First-principles data

| Formula | Space group | experimental value | Theory | Result |
|---|---|---|---|---|
| monoclinic barium bismuth oxide | C2/m, monoclinic | volume = 16.51 Å³/atom (diffraction) | PBEsol | volume 16.4 A^3/atom |
| HfNbMn$_{2}$ | P4/mmm, tetragonal | - | PBEsol | E$_{form}$ -0.19 eV per atom |